First-principles data

hexagonal PbTe in P6₃/mmc, no. 194
functional: SCAN+rVV10
calculated smallest direct gap: 0.289 eV
experiment: PbTe (rocksalt, Fm-3m): smallest direct gap = 0.32 eV (300 K, direct)

trigonal AlSiO₃ in P3̄1m, no. 162
functional: HSE06
calculated smallest direct gap: 7.188 eV

trigonal K₆O₂Se (112̄0) surface in P3̄1m, no. 162, 3.4 Å film
functional: HISS+SOC
calculated smallest direct gap: 1.830 eV

monoclinic Zn₂HgCdTe₄ (010) surface in Cm, no. 8, 6.6 Å film
functional: HSE12
calculated smallest direct gap: 2.692 eV

Ga6P5Sb in Cm, (010) surface, 17.6 Å film
functional: HISS
calculated smallest direct gap: 1.597 eV

monoclinic NaO₂Cl (100) surface in C2/c, no. 15, 8.7 Å film
functional: HSE12
calculated smallest direct gap: 5.211 eV

orthorhombic Sn₂Pb₃Se₅ (001) surface in Immm, no. 71, 10.7 Å film
functional: HSE06
calculated smallest direct gap: 0.474 eV

orthorhombic LaMgNO (100) surface in Pca2₁, no. 29, 8.5 Å film
functional: GW (G0W0 from PBEsol)
calculated smallest direct gap: 2.902 eV

cubic MgO₂ in Pa3̄, no. 205
functional: HSE06
calculated smallest direct gap: 6.689 eV
experiment: MgO2 (Pa-3): optical gap = 4.41 eV (nanostructure, UV-Vis absorption)

tetragonal ordered Cd₀.₈Zn₀.₂Te (100) surface in I4̄, no. 82, 20.2 Å film
functional: LDA
calculated smallest direct gap: 0.740 eV
experiment: Cd0.8Zn0.2Te (alloy, F-43m): optical gap = 1.57 eV (300 K, transmission cut-on energy, optical transmission)

monoclinic USbAsO₆ in Cm, no. 8
functional: HISS
calculated smallest direct gap: 3.599 eV

rhombohedral Ge₄S₂SeTe (112̄0) surface in R3m, no. 160, 7.8 Å film
functional: HSE06
calculated smallest direct gap: 1.630 eV